Calculated properties

NO2Cl (nitryl chloride) [P2_1, #4]; optB86b-vdW; energy above the lowest-energy combination of other phases 31 meV atom⁻¹
VTiB4 [P6/mmm, #191]; phonons alone in PBEsol, at 300 K; electron MFP at 300 K 13.1 nm
hexagonal K3Bi [P63/mmc]; r2SCAN+rVV10; V/N 44.1 Å³/atom; vs observed: volume = 45.17 Å³/atom (diffraction)
NaPd2S3 [P63mc]; r2SCAN+rVV10; lowest zone-center optical phonon frequency 24 1/cm; highest zone-centre vibrational frequency including the LO shift 345 1/cm
RhSr2H6 [Fm-3m, #225], element: H; r²SCAN; hydrogen binding energy (weakest-bound atom) 0.54 eV; V(pristine) − V(with one vacancy) for the most weakly bound H atom -0.7 Å³; ΔM_tot of the cell on removal of one H atom 0.00 μ_B
Hg2Ti4ON [P-3m1, #164]; PBEsol; maximum-to-minimum directional resistivity ratio 2.05; electron-phonon resistivity at 300 K along the direction of highest conductivity 19.82 μΩ cm; electrical resistivity of a square nanowire 8 nm wide at 300 K 36.5 μΩ cm
HgCs3AsS [P6_3mc, #186]; HSE06; calculated electronic band gap 1.81 eV
Bi2TlNaS4 [C2/m, #12]; r2SCAN+rVV10; magnetic moment 0.00 μ_B/atom
Hg2AsF3 [R-3m, #166]; r2SCAN+rVV10; ΔHf -1.40 eV per atom
GaCoZr [P-62m, #189]; r²SCAN; ΔHf -0.53 eV per atom
PtLi2P [F-43m, #216]; PBEsol; mass density 8.16 g/cm³; electronic density of states at the Fermi level N(EF) 0.31 per eV per atom
ZnNi2Zr [P6_3/mmc, #194]; PBEsol; ΔHf -0.45 eV per atom
Ga4GeS4 [Pa-3]; r2SCAN+rVV10 (remark: without LO-TO splitting); highest Γ-point phonon frequency 376 1/cm
Rb2MnBr4 [I4/mmm]; r2SCAN+U+rVV10; magnetic moment 0.00 μ_B/atom
LuLiO2 [Pnma, #62]; r²SCAN; high-frequency dielectric constant 3.60; min. optical phonon freq. 58 1/cm; highest zone-centre vibrational frequency including the LO shift 708 1/cm; frequency of Li vibrating in phase with its periodic images 438 1/cm
Bi2PdLa [P4/nmm, #129]; r2SCAN+rVV10; spin polarization of the current (negative for minority spin) 0.0 %; √⟨v_F²⟩ 4.76 10⁵ m/s; minimum plasma frequency over all directions 2.44 eV; ρλ product 18.4 10⁻¹⁶ Ω m²; ρλ along the best axis 14.4 10⁻¹⁶ Ω m²; ρλ along the worst axis 41.0 10⁻¹⁶ Ω m²
BiNaP2S6 [P2_1, #4]; r²SCAN; magnetic moment 0.00 μ_B/atom
Au2Rb2Cl5 [P-1, #2]; r²SCAN; ωp,max/ωp,mid (r2SCAN) 12.2
Sc(IO3)(SeO3) [P3]; r²SCAN; calculated electronic band gap 3.72 eV
ZrTiTe4 [P2/m]; anisotropic Eliashberg theory in PBEsol; anisotropic Eliashberg Tc 0.2 K
Ga2CuZr [P4/mmm, #123]; r²SCAN; electron-phonon resistivity at 300 K 17.4 μΩ cm
PbCl2 (lead dichloride) [Fm-3m, #225]; HSE06; calculated electronic band gap 4.39 eV; vs observed: PbCl2 (orthorhombic, Pnma): band gap = 4.88 eV (298 K)
Nb2CBr2 [R-3m, #166]; r2SCAN+rVV10; mass density 6.35 g/cm³; energy above the lowest-energy combination of other phases -1 meV atom⁻¹; energy of cohesion 5.78 eV per atom; electronic density of states at the Fermi level N(EF) 0.21 per eV per atom
AlCr2VC2 [P6_3/mmc, #194]; r²SCAN; maximum local magnetic moment 1.68 μ_B; volume magnetization μ0M 0.62 T; unsigned degree of spin polarisation at EF 44 %; energy by which FM order is favored over the best competing order 7 meV per magnetic atom
Cs2Li2ZrTe4 [C2/m]; HSE06; calculated electronic band gap 1.00 eV
Li3H2 [R-3m]; vdW-DF-cx; ΔHf -0.32 eV per atom
TlPd5As [P4/mmm, #123]; r2SCAN, from the optical spectrum; plasma frequency ωp of the free electrons 3.19 eV
C15 Pt2La [Fd-3m, #227]; r²SCAN; spin polarization of the current (negative for minority spin) 0.0 %; minimum plasma frequency over all directions 3.14 eV; intraband plasma frequency maximised over crystal directions 3.14 eV; ρλ product 25.5 10⁻¹⁶ Ω m²; ρλ along the best axis 25.5 10⁻¹⁶ Ω m²; ρλ along the worst axis 25.5 10⁻¹⁶ Ω m²
H3F6N [P2_1, #4]; HSE06; calculated minimum direct energy gap 9.44 eV
Rb2MgSnO4 [P2/m]; r²SCAN; mass density 5.43 g/cm³; energy above the lowest-energy combination of other phases 90 meV atom⁻¹; energy of cohesion 4.20 eV per atom
Ac2NaCsO4 [P3m1, #156]; r²SCAN; mass density 6.92 g/cm³; energy above the lowest-energy combination of other phases 54 meV atom⁻¹; energy of cohesion 5.23 eV per atom
rhombohedral CuI [R-3m]; r2SCAN+D4; DOS effective mass of electrons mde 0.25 m₀; smallest vertical gap to the next band up among states near the conduction band edge 1.24 eV; m*e along the lightest axis 0.20 m₀; electron effective mass in the heaviest direction 0.30 m₀; splitting between the lowest and next conduction bands at the conduction band minimum 1.34 eV; hole density-of-states effective mass 3.31 m₀; vs observed: CuI (F-43m): electron mass = 0.3 m_e (quoted handbook value)